CrAgP$_{2}$S$_{6}$ (P2/c), substitutional Hg impurity at the Ag site (Hg$_{Ag}$), 1 out of 4 by r²SCAN+rVV10 (remark: not the ground state) => a 6.757 Å, length of lattice vector b 10.61 Å, lattice constant c 5.916 Å, doped-site bond distance d$_{avg}$, averaged over the 6 nearest neighbours 2.792 Å, ΔV$_{atom}$/V$_{atom}$ -0.119 %
Ta2C (Pnma) by HSE => calculated E$_{gap}$ 0.0 eV [measured: Ta2C (hexagonal L'3 type, P63/mmc): band gap = 0 eV (a metal, no gap)]
Mo$_{3}$TiS$_{4}$Se$_{2}$Te$_{2}$ (Cm) by r²SCAN+D3(BJ) => avg. distance from Mo to its 6 NNs 2.527 Å, avg. distance from Ti to its 6 NNs 2.498 Å
NbBiBa$_{2}$O$_{6}$ (R3), neutral Ba self-interstitial (Ba$_{i}$), cell size N$_{atoms}$ = 30 by GW (G₀W₀@r²SCAN) => calculated largest E$_{g}$ near the Fermi energy 2.329 eV, calculated gap between the highest occupied and lowest unoccupied levels 0.670 eV [measured: NbBiBa2O6 (double perovskite, R-3): band gap = 2.8 eV (film, 300 K, UV-vis-NIR absorption)]
Ta$_{2}$HfTe$_{6}$ (C2/m) by optPBE-vdW => formation energy from the elements -0.5 eV/atom
Bi$_{2}$MgTe$_{4}$ (R$\bar{3}$m), neutral Te antisite on the Bi site (Te$_{Bi}$), cell size N$_{atoms}$ = 28 by r²SCAN+D3(BJ) => average displacement of first-nearest-neighbor atoms away from the defect site 0.080 Å, maximum host-atom displacement 0.190 Å
SnHgRbCs (Amm2), neutral Cs-site vacancy (V$_{Cs}$), cell size N$_{atoms}$ = 32 by SOGGA (remark: doubtful: the moment doesn't fit the electron count, so bands are partly filled on this k-mesh) => net magnetic moment of the simulation cell (spin only) 0.745 Bohr magnetons, maximum local spin moment 0.052 Bohr magnetons
Cu3SbS4 (Pmn21) by r²SCAN+SOC => near-Fermi-level density of states (DOS, window half-width ≈ 0.4 eV) 0.206 states/eV per atom
Mo$_{2}$W$_{3}$Ta$_{3}$ (P$\bar{1}$), neutral Mo antisite on the Ta site (Mo$_{Ta}$) (next to 8 W), 32-atom supercell, referenced to the pure elements by r²SCAN+SOC (remark: doubtful: it includes the strain energy of another functional's geometry) => formation enthalpy 0.2 eV
Hf$_{4}$C$_{2}$SbAs (P$\bar{6}$m2), substitutional Nb impurity at the Hf site (Nb$_{Hf}$) (site 1 of 2), 1 out of 16 by r²SCAN => a 3.411 Å, doped-site bond distance d$_{avg}$, averaged over the 3 nearest neighbours 2.296 Å, ΔV$_{atom}$/V$_{atom}$ -0.529 %
In$_{2}$PdSc (C2/m), substitutional Pb impurity at the In site (Pb$_{In}$) (12-fold site), 1 out of 16 by SOGGA (remark: doubtful: it includes the strain energy of another functional's geometry) => energy of substitution 0.3 eV
RhZnLa$_{2}$O$_{6}$ (P2$_{1}$/c) by GGA-PBEsol => calculated E$_{gap}$ 0.0 eV